Calculations on TiSn3C4 (P3m1) with PET-MAD-S 1.6 (machine-learned potential) yield a bulk modulus of 145 GPa.
Calculations on tetragonal lanthanum copper oxysulfide (#129) with DFT (PBEsol) yield a bulk modulus of 94 GPa.
Calculations on rhombohedral MoPd3Se8 (#148) with SevenNet-l3i5 (machine-learned potential) yield a bulk modulus of 87 GPa.
In experiments on RbH (Fm-3m), the bulk modulus is 10 GPa (powder, high-pressure X-ray diffraction). Calculations on rock-salt rubidium hydride with PET-OMAD-S (machine-learned potential) yield a bulk modulus of 15 GPa.